DFT results

* HfSnPtSe6 (Cm): r2SCAN+D3(BJ) calculated smallest direct gap 1.303 eV
* SrMgAu2Si2 (P-3m1): r²SCAN softest optical mode frequency at q = 0 (negative if unstable) 58.03 cm⁻¹
* TiMo2 (Fd-3m): TPSS cell volume per atom 16.8 A^3/atom
* BaNiRhP2 (I-4m2): MS-B86bl cell volume per atom 19.3 A^3/atom
* TiSi4C5 (I-4m2): PET-MAD-S 1.6+D3(BJ) (machine-learned potential) bulk modulus B 204 GPa
* Ir6Zn3ZrAl2 (Immm), +1.5% (100) biaxial strain, out-of-plane dimension fixed: r²SCAN mean distance to the closest neighbouring atom 2.629 angstrom, shortest Zr nearest-neighbour distance 2.728 angstrom, longest Zr–neighbour distance in the first coordination sphere 3.101 angstrom
* ZnC2N2S2 (C2/m): rVV10 softest optical mode frequency at q = 0 (negative if unstable) -68.95 cm⁻¹
* CdZn3Te4 (Pm), on the lattice of MgZn3Te4: r²SCAN (remark: without LO-TO splitting) maximum zone-center phonon frequency (no LO-TO splitting) 185 cm⁻¹
* ordered CaCuAs0.5Sb0.5 (Amm2): HSE cell volume per atom 21.9 A^3/atom
* Y2AgGa (P4/mmm), lattice parameters set to Y2CuGa values: HSE calculated bandgap 0.00 eV
* MgAcGeBr (R-3m), at 0.5 GPa: r2SCAN+D3(BJ)-ATM cell volume per atom 30.2 A^3/atom
* RbLiSe (P4/nmm): r²SCAN cell volume per atom 26.6 A^3/atom
* Hf4CuGeN2 (P-6m2): OFR2 calculated bandgap 0.00 eV
* CaLaCu2As2 (P-3m1): SevenNet-0 (machine-learned potential) Hill shear modulus 24.55 GPa, aggregate Young's modulus Y (VRH) 66.00 GPa, stiffness matrix element C11 127.5 GPa, stiffness matrix element C12 72.84 GPa, stiffness matrix element C13 47.52 GPa, stiffness matrix element C33 78.38 GPa
* Zr2AuCu (I4/mmm): PET-OMat-S (machine-learned potential) (remark: doubtful: it relaxed to a cell whose proportions differ from the given one's by over 8%) softest optical mode frequency at q = 0 (negative if unstable) 83.95 cm⁻¹
* Sc2C3N6 (C2/m): GGA-PBEsol polycrystalline transverse sound velocity 4.407 km/s, θD from elastic constants 664.4 K
* FeGe2 (I4/mcm), at 9 GPa: PBEsol+DMFT maximum dynamically screened moment of a d shell in the paramagnetic state 0.782 μ_B, largest instantaneous d-shell moment m_inst 1.812 μ_B, quasiparticle mass renormalisation 2.293
* CuScO2 (C2/m): HSE calculated bandgap 3.63 eV [experimental value: CuScO2 (phase not stated): optical gap 3.3 eV]
* Cu3AsSe3S (R3m): HSE cell volume per atom 20.8 A^3/atom
* GaVO4 (I41/a): r²SCAN cell volume per atom 12.1 A^3/atom
* CaZr2Ni2 (I4/mmm), lattice parameters set to CaZr2Ir2 values: GGA-PBEsol softest optical mode frequency at q = 0 (negative if unstable) 96.22 cm⁻¹
* orthorhombic Sb2Se3 (Pnma), -3% (100) biaxial strain, out-of-plane dimension fixed: r2SCAN+D3(BJ) (remark: without LO-TO splitting) maximum zone-center phonon frequency (no LO-TO splitting) 232 cm⁻¹ [experimental value: unstrained Sb2Se3 (orthorhombic Pbnm, Pnma): highest zone-centre phonon 213.3 cm⁻¹ (single crystal, Raman spectroscopy)]
* ordered Zn0.25Hg0.75S (P-43m): SCAN+rVV10 E_mix (ref. ZnS and HgS, both F-43m) 11.29 meV atom⁻¹
* ordered Sc0.2In0.6Ga0.2N (R3m): r²SCAN (remark: without LO-TO splitting) maximum zone-center phonon frequency (no LO-TO splitting) 671 cm⁻¹
* InSbSe3 (Cmc21), [100] axis strained by +3%, remaining dimensions unchanged: MACE-MPA-0+D3(BJ) (machine-learned potential) (remark: without LO-TO splitting) maximum zone-center phonon frequency (no LO-TO splitting) 203 cm⁻¹
* Nb3Ru4Cu (I4/mmm): r²SCAN phonon-limited basal-plane resistivity at room temperature 30.15 μΩ-cm, phonon-limited resistivity along the c axis at room temperature 29.52 μΩ-cm, λep 0.503, electron mean free path λ (300 K) 20.36 nm
* ordered Cd0.25Hg0.25Zn0.5Te (P3m1): GGA-PBEsol calculated bandgap 0.27 eV
* Ti2MoSi (P42/mmc): BEEF-vdW mean density of states in a window of roughly ±0.2 eV centred on EF 1.345 states/eV per atom
* scheelite-type CaMoO4 (I41/a), +2% biaxial strain in the (110) plane: r²SCAN calculated bandgap 3.77 eV [experimental value: unstrained CaMoO4 (I41/a): band gap 3.87 eV (powder, optical band gap)]
* TlBiS2 (R3m), lattice parameters set to TlBiSe2 values: HISS calculated bandgap 1.73 eV [experimental value: unstrained TlBiS2 (R-3m): band gap 0.4 eV]
* CsGeSbI6 (P312), at 4 GPa: GGA-PBEsol (remark: without LO-TO splitting) maximum zone-center phonon frequency (no LO-TO splitting) 184 cm⁻¹
* Sc3NiCu2 (Cmmm), at 6 GPa: DFT-LDA mean density of states in a window of roughly ±0.2 eV centred on EF 0.691 states/eV per atom